formula & symmetry & case & functional & remark & result & experimental value \\
\hline
WTaSe2Te2 & - & sheet & DFT (PBEsol) & - & density of states within about 0.2 eV of the Fermi level 0.387 states/eV per atom & - \\
TaNbRu5Co & Immm & -1.5% uniaxial strain along [100] & DFT (PBEsol) & - & density of states within about 0.2 eV of the Fermi level 1.144 states/eV per atom & - \\
MoNi & R-3m & - & WC & - & density of states within about 0.2 eV of the Fermi level 1.209 states/eV per atom; mean Fermi velocity 4.201 10⁵ m/s & - \\
cubic Laves phase CaAl$_2$ & - & at 2 GPa & PBEsol+D3 & - & density of states within about 0.2 eV of the Fermi level 0.441 states/eV per atom & - \\
TiNbMo$_2$ & Imm2, orthorhombic & +0.8% biaxial strain in the (001) plane & DFT-LDA & - & density of states within about 0.2 eV of the Fermi level 0.885 states/eV per atom & - \\
PdNiSi & F-43m & - & revPBE & - & density of states within about 0.2 eV of the Fermi level 0.618 states/eV per atom; mean Fermi velocity 6.563 10⁵ m/s & - \\
Ga$_2$NP & P-6m2, hexagonal & - & vdW-DF-cx & doubtful & density of states within about 0.2 eV of the Fermi level 0.099 states/eV per atom & - \\
VNbC & P2/m, monoclinic & - & DFT-LDA & - & density of states within about 0.2 eV of the Fermi level 0.414 states/eV per atom & - \\
CrFeB$_8$ & P2/m, monoclinic & +2.4% biaxial strain in the (001) plane & DFT-LDA & doubtful: the average over energy may be far from the value at the Fermi level itself, and can even change the other way & density of states within about 0.2 eV of the Fermi level 0.206 states/eV per atom & - \\
Ni$_2$Cu & I4/mmm, tetragonal & - & DFT (PBE) & - & density of states within about 0.2 eV of the Fermi level 1.351 states/eV per atom; mean Fermi velocity 2.333 10⁵ m/s; spin polarisation near the Fermi level -70.55 %; largest spin moment on one atom 0.512 μB & - \\
PtCo$_3$Ge$_2$Si$_2$ & Pm, monoclinic & at 12 GPa & r2SCAN meta-GGA & doubtful: the average over energy may be far from the value at the Fermi level itself, and can even change the other way & density of states within about 0.2 eV of the Fermi level 0.304 states/eV per atom & - \\
SnGe & P63mc & +1.2% uniaxial strain along [0001] & r2SCAN meta-GGA & - & density of states within about 0.2 eV of the Fermi level 0.019 states/eV per atom; energy relative to the unstrained cell 1.493 meV/atom; uniaxial stress, positive in tension 1.400 GPa & - \\
Heusler Ru$_2$FeSn & - & -2.4% biaxial strain in the (001) plane & DFT (PBEsol) & - & density of states within about 0.2 eV of the Fermi level 0.690 states/eV per atom; mean Fermi velocity 3.327 10⁵ m/s; spin polarisation near the Fermi level 47.12 %; largest spin moment on one atom 3.032 μB; energy relative to the unstrained cell 15.85 meV/atom; mean in-plane stress, positive in tension -6.995 GPa & unstrained Ru2FeSn (Fm-3m): ordered moment = 3.16 μB (for Fe, 15 K, neutron powder diffraction) \\
PtIrGe$_2$ & Pmc2$_1$, orthorhombic & -1.6% biaxial strain in the (001) plane & DFT (PBEsol) & - & density of states within about 0.2 eV of the Fermi level 0.178 states/eV per atom; energy relative to the unstrained cell 7.571 meV/atom; mean in-plane stress, positive in tension -4.711 GPa & - \\
Li$_2$PbNP & P4/mmm, tetragonal & - & LDA (VWN) & - & density of states within about 0.2 eV of the Fermi level 0.536 states/eV per atom & - \\
BaLi2 & P6/mmm & - & SCAN & - & density of states within about 0.2 eV of the Fermi level 0.712 states/eV per atom; mean Fermi velocity 4.622 10⁵ m/s & - \\
InGa$_3$P$_3$Sb & Pmm2, orthorhombic & +1.2% uniaxial strain along [100] & optB88-vdW & - & density of states within about 0.2 eV of the Fermi level 0.013 states/eV per atom; energy relative to the unstrained cell 0.996 meV/atom; uniaxial stress, positive in tension 1.090 GPa & - \\
HfV$_3$N$_4$ & Cmmm, orthorhombic & - & vdW-DF-C09 & - & density of states within about 0.2 eV of the Fermi level 0.673 states/eV per atom; spin polarisation near the Fermi level 26.08 %; largest spin moment on one atom 0.635 μB & - \\
NbWS$_2$Se$_2$ & - & sheet & DFT (PBE) & - & density of states within about 0.2 eV of the Fermi level 0.612 states/eV per atom & - \\
Hf2NbN3 & I4/mmm & -2.4% uniaxial strain along [001] & r2SCAN meta-GGA & - & density of states within about 0.2 eV of the Fermi level 0.321 states/eV per atom; energy relative to the unstrained cell 12.29 meV/atom; uniaxial stress, positive in tension -15.03 GPa & - \\
IrCu & Cmmm, orthorhombic & - & WC & - & density of states within about 0.2 eV of the Fermi level 1.077 states/eV per atom; mean Fermi velocity 3.836 10⁵ m/s & - \\
Na2AuAlCl6 & P4/mmm & - & DFT (PBEsol) & doubtful & density of states within about 0.2 eV of the Fermi level 0.061 states/eV per atom & - \\
ordered Hf$_{1.5}$Zr$_{0.5}$N & Amm2, orthorhombic & at 5 GPa & DFT (PBEsol) & - & density of states within about 0.2 eV of the Fermi level 0.427 states/eV per atom & - \\
awaruite (Ni$_3$Fe) & - & - & DFT (PBEsol) & - & density of states within about 0.2 eV of the Fermi level 0.757 states/eV per atom; mean Fermi velocity 2.875 10⁵ m/s; spin polarisation near the Fermi level -58.88 %; largest spin moment on one atom 2.828 μB; Drude plasma energy (mean over directions) 5.907 eV; resistivity times mean free path, ρλ (mean over directions) 8.405 10⁻¹⁶ Ω m² & ordered moment = 2.99 μB (Cu3Au type, for Fe, ordered state) \\